Computed values

crystal, space group, theory, calculated bandgap energy [eV], measured
hexagonal Gd(OH)3, -, HSE, 5.45, -
Cs3Y(BO3)2, P-3m1, HSE, 4.35, -
NaAu(IO3)4, P1, HSE, 3.60, band gap 2.6 eV
Cs3AtO4, Imm2, HSE, 3.17, -
SrMnPF, P4/nmm, GW (G0W0 from r²SCAN), 1.66, -
antiperovskite FeCo3N, -, HSE, 0.00, -
PbIn2UBr8, P-1, HSE, 2.06, -
Rh3B, Cmcm, r²SCAN, 0.00, -